DFT results

As measured, unstrained Na2CO3 (C2/m) has a volume of 11.39 Å³/atom (110 K, diffraction). According to MACE-MPA-0 (machine-learned potential), Na2CO3 in C2/m (ε_biax = +2.4% in the (100) plane) has a volume per atom of 13 A^3/atom.
According to MACE-MPA-0 (machine-learned potential), GePb3C3Sn in Pmm2 (ε_[100] = -2.25%, uniaxial) has a volume per atom of 21 A^3/atom.
At the PBEsol level, Cd2NF in R-3m shows a volume per atom of 14 A^3/atom.
At the PBEsol level, K2LiInCl6 in P4/mmm shows a volume per atom of 26 A^3/atom.
At the LDA level, YPtBi in F-43m (+0.8% uniaxial strain along [001]) shows a volume per atom of 24 A^3/atom.
According to PBEsol, Cd5S4Se in R3m (ε_biax = +1.6% in the (10-10) plane) has a volume per atom of 26 A^3/atom.
At the EAM (force field) level, Cu3Au-type PtCu3 shows a volume per atom of 12 A^3/atom.
According to LDA, TaMnRuAl in F-43m (ε_biax = -1% in the (001) plane) has a volume per atom of 13 A^3/atom.